{"compound": "MoNbSe4", "space_group": "R3m, no. 160", "system": "at 8 gigapascals", "method": "BEEF-vdW", "density of electronic states g(E) within roughly 0.4 eV on either side of the Fermi level [states/eV per atom]": 0.370}
{"compound": "wurtzite AlSb", "space_group": "P63mc", "method": "r2SCAN", "mean atomic volume [A^3/atom]": 29.6, "experimental value": "AlSb (F-43m): volume 28.86 Å³/atom (diffraction)"}
{"compound": "CrTe2", "space_group": "Pnnm, no. 58", "method": "PET-OMat-S (machine-learned potential)", "remark": "not the ground state", "formation energy [eV per atom]": -0.21}
{"compound": "CuFSeSr", "space_group": "P4/nmm, no. 129", "system": "-1.5% equibiaxial strain in (001)", "method": "RS-DDH", "calculated band gap [eV]": 2.67, "experimental value": "CuFSeSr (P4/nmm): band gap 2.8 eV (film, UV-vis-NIR optical transmission)"}
{"compound": "ordered Sn0.75Ge0.25Te", "space_group": "Cmmm, no. 65", "method": "PBEsol", "ΔE relative to the P2/c configuration [meV/atom]": -0.377}
{"compound": "CdTiO3", "space_group": "I4/mcm", "method": "r2SCAN", "remark": "doubtful", "directional harmonic mean hole mass ⟨1/m_h*⟩⁻¹ [m_0]": 1.827}
{"compound": "monoclinic FeNbO4", "space_group": "P2/c, no. 13", "system": "+1% equibiaxial strain in (001)", "method": "PBEsol", "net magnetization [μ_B/atom]": 0.83}
{"compound": "CoMn2Pt5", "space_group": "P3m1, no. 156", "system": "+3% (0001) biaxial strain, out-of-plane dimension fixed", "method": "PBEsol", "density of electronic states g(E) within roughly 0.2 eV on either side of the Fermi level [states/eV per atom]": 1.147, "spin polarization around the Fermi energy [%]": 9.37, "largest local spin magnetic moment μ_spin [Bohr magnetons]": 3.724, "mean in-plane stress σ_∥ (positive = tensile) [GPa]": 12.20}
{"compound": "ScAsO3", "space_group": "R3m", "method": "HSE06", "mass density [g/cm³]": 3.829, "mean nearest-neighbour distance [Å]": 1.843, "cell parameter a [Å]": 5.733, "unit-cell edge length c [Å]": 7.673, "mean bond length between the Sc site and its 6 nearest neighbours [Å]": 2.142}
{"compound": "Ni8CuRhAl10", "space_group": "I4/mmm", "system": "+4.5% biaxial strain in the (001) plane", "method": "PET-OMat-S (machine-learned potential)", "ΔE vs. the undeformed cell [meV/atom]": 21.99, "mean in-plane stress σ_∥ (positive = tensile) [GPa]": 6.487}
{"compound": "Cd3HgS2Se2", "space_group": "R3m", "system": "+0.8% biaxial strain in the (11-20) plane", "method": "Stillinger-Weber (force field)", "ΔE vs. the undeformed cell [meV/atom]": 1.180, "mean in-plane stress σ_∥ (positive = tensile) [GPa]": 0.901}
{"compound": "As2HfMn2", "space_group": "I4/mmm, no. 139", "system": "in the HfMn2P2 lattice", "method": "PBEsol", "bulk elastic modulus [GPa]": 322}